DFT results

Formula	Symmetry	Case	Functional	Remark	Result	measured
SnPtS2Se2	Cm	-	rev-vdW-DF2	-	Voigt–Reuss–Hill shear modulus 21.88 GPa; Young's modulus (Voigt–Reuss–Hill average) 54.96 GPa; ν_VRH 0.256	-
SrPdP	P-6m2, No. 187	-	HISS	-	near-Fermi-level density of states (DOS, window half-width ≈ 0.2 eV) 0.325 states/eV per atom; avg. Fermi velocity vF 7.770 10⁵ m/s	-
Cs2LaBiS4	P2/m, No. 10	-	HSE	-	theoretical band gap Eg 2.53 eV	-
Ba3Sc2WO9	P-3m1, No. 164	-	GGA-PBEsol	-	CBM effective mass 0.72 m₀	-
MgRu2ZnGa2	P-3m1, No. 164	-	r²SCAN	-	300 K lattice-scattering resistivity in the basal plane 19.03 μΩ cm; ρc (phonon-limited, 300 K) 75.19 μΩ cm; e-ph coupling constant 0.436; mean free path of electrons at room temperature 5.869 nm	-
alpha-titanium	-	uniaxial strain ∥ [0001]: +1%	r²SCAN	-	300 K lattice-scattering resistivity in the basal plane 45.59 μΩ cm; ρc (phonon-limited, 300 K) 43.73 μΩ cm; e-ph coupling constant 0.523; mean free path of electrons at room temperature 3.006 nm	unstrained Ti (P63/mmc): resistivity 48 μΩ cm (single crystal, along c, 273 K); unstrained Ti (hcp, P63/mmc): electron–phonon coupling constant 0.38; unstrained Ti (α, hexagonal close-packed, P63/mmc): resistivity 45.35 μΩ cm (single crystal, in the basal plane, 298 K)
WC-type NbN	P-6m2	-	GGA-PBEsol	-	average volume per atom 10.6 A^3/atom	volume 10.44 Å³/atom (diffraction)
CaI2 (calcium iodide)	P-62m, No. 189	-	r²SCAN+D3(BJ)-ATM	-	formation enthalpy -1.95 eV/atom	CaI2 (P-3m1): formation enthalpy -533 kJ/mol (298 K)
In2SrF4	I4/mmm, No. 139	-	rVV10	without LO-TO splitting	highest Γ-point phonon frequency 336 cm^-1	-
MgScPtAg	F-43m	-	PET-OMAD-S (machine-learned potential)	-	average volume per atom 17.2 A^3/atom	-
B5P2As2Sb	R3m, No. 160	-	GFN1-xTB (tight binding)	-	average volume per atom 13.3 A^3/atom	-
ZnSn3O4	Pmm2, No. 25	-	r²SCAN0+SOC	-	theoretical lowest direct bandgap 3.115 eV	-
In4BAs2PSb2	Cm	-2.4% biaxial strain in the (001) plane, other dimensions held	MACE-MPA-0 (machine-learned potential)	without LO-TO splitting	highest Γ-point phonon frequency 478 cm^-1	-
Ca3Cd2Cu2As4	P-3m1, No. 164	-	GGA-PBEsol	-	average volume per atom 21.0 A^3/atom	-
Ruddlesden-Popper Sr3Fe2O6	-	[001]–[110] shear strain: +3%	r²SCAN	not the ground state	lowest q = 0 optical phonon frequency ν_opt (minus sign if imaginary) 85.71 cm^-1	-
Y6SnGeC2	Fm-3m	-	r²SCAN	-	near-Fermi-level density of states (DOS, window half-width ≈ 0.2 eV) 0.413 states/eV per atom	-
V3GeS8	Immm, No. 71	-	HSE	-	formation enthalpy -0.69 eV/atom	-
Hg2Cd2S3Se	P3m1, No. 156	-	TASK	-	theoretical lowest direct bandgap 1.070 eV	-
HfNb2Ti3N6	P312	-	r²SCAN	-	near-Fermi-level density of states (DOS, window half-width ≈ 0.4 eV) 0.530 states/eV per atom	-
SrY2F8	C2/m, No. 12	-	WC	doubtful: it includes the strain energy of another functional's geometry	formation enthalpy -4.08 eV/atom	-
Hg3Mg2Se5	R3m, No. 160	-	SevenNet-0 (machine-learned potential)	-	formation enthalpy -0.61 eV/atom	-
Ru5Pt3	Amm2, No. 38	-	DFT-LDA	-	theoretical band gap Eg 0.00 eV	-
Pd3Ga2	I4/mmm, No. 139	-	PET-OMat-S (machine-learned potential)	-	elastic tensor component C44 46.64 GPa; ν_VRH 0.424	-
Mg3Pt2Au	P4/mmm, No. 123	-1.5% (110) biaxial strain	HSE	-	near-Fermi-level density of states (DOS, window half-width ≈ 0.2 eV) 0.201 states/eV per atom; energy relative to the unstrained structure 4.592 meV per atom; ⟨σ∥⟩ (tension positive) -3.064 GPa	-
Sn3S5Se	P31m, No. 157	-0.75% (0001) biaxial strain	rVV10	-	lowest q = 0 optical phonon frequency ν_opt (minus sign if imaginary) 60.49 cm^-1	-
SrGa4O7	C2/c, No. 15	-	SCAN0	-	theoretical lowest direct bandgap 5.365 eV	-
Hf2SnPtSe8	P2/m, No. 10	uniaxial strain ∥ [100]: +2.4%	r²SCAN+rVV10	-	near-Fermi-level density of states (DOS, window half-width ≈ 0.4 eV) 0.213 states/eV per atom; energy relative to the unstrained structure 3.410 meV per atom; applied uniaxial stress (σ > 0 for tension) 1.942 GPa	-
InAl2N3	P3m1, No. 156	under uniaxial strain of +2% in the [0001] direction, other dimensions fixed	GGA-PBEsol	-	theoretical lowest direct bandgap 0.959 eV	-
AgGeNO	Pmc21, No. 26	-	MACE-MPA-0 (machine-learned potential)	-	Voigt–Reuss–Hill shear modulus 35.57 GPa; Young's modulus (Voigt–Reuss–Hill average) 90.80 GPa; maximum zone-centre vibrational frequency of the computational cell 785.4 cm^-1; ν_VRH 0.276; longitudinal wave velocity of the polycrystalline aggregate 4.552 km/s; shear sound speed (polycrystalline) 2.531 km/s	-
MnMoS4 (manganese tetrathiomolybdate)	P2/m, No. 10	-	HSE	doubtful: it includes the strain energy of another functional's geometry	energy of mixing ΔE_mix (reference states: MnS2 and MoS2, both in space group R-3m) 47.35 meV per atom	-
B2NP	P-4m2, No. 115	-	GFN1-xTB (tight binding)	-	K0 235 GPa	-
LaScRu	P4/nmm, No. 129	-	PET-MAD-S 1.6 (machine-learned potential)	doubtful: it relaxed to a cell whose proportions differ from the given one's by over 8%	formation enthalpy -0.34 eV/atom	-